Calculated properties

Within LDA, PdNiSi2 (P2_1) (-1.5% [001] uniaxial strain) is found to have an atomic volume of 12.3 Å³/atom.
In the lab, unstrained H2NiO2 (P-3m1) shows a volume of 7.80 Å³/atom (293 K, diffraction). H2NiO2 (P-3m1) (+0.75% biaxial strain in the (0001) plane) was studied in LDA+U, where its atomic volume equals 7.2 Å³/atom.
Within r²SCAN, Mg3Zn2Cd3Te8 (Pm) is found to have an atomic volume of 32.9 Å³/atom.
Sc2SeTe2 (P-6m2) (+2% biaxial strain in the (0001) plane) was studied in PBE, where its atomic volume equals 32.0 Å³/atom.